NaNbS2 in P6_3/mmc, hexagonal | r²SCAN+rVV10 | V/N 17.6 Å^3/atom [expt.: volume 17.81 Å³/atom (diffraction)]
HfZrB2Bi2 in P-3m1, trigonal | the learned potential PET-MAD, at its own relaxed structure and not DFT's | MLIP-optimized volume 19.55 Å^3/atom | formation energy after relaxation with a machine-learned potential only -0.641 eV/atom | MLIP hull distance at the MLIP-optimized geometry 78 meV per atom
K2GeF6 in Fm-3m, cubic | PBE0 | calculated E_g 9.51 eV
CsNa2AuS2 in Pnnm | HSE | ΔH_f -1.03 eV/atom
VO(OH) in P213 | r²SCAN+rVV10 | crystal density 4.53 g/cm^3 | decomposition energy (negative if stable) 97 meV per atom | cohesive energy E_c 5.26 eV/atom | D(E_F) 0.20 per eV per atom [expt.: VO(OH) (montroseite, Pnma): density 4 g/cm³]
SiB2O5 in Cc, monoclinic | GGA-PBE | V/N 12.3 Å^3/atom
RbCu2Br3 in Cmcm | r²SCAN | bulk modulus 16 GPa
ScTaBe2B2 in P-3m1, trigonal | r²SCAN | shear elastic modulus 166.1 GPa | Young modulus 380 GPa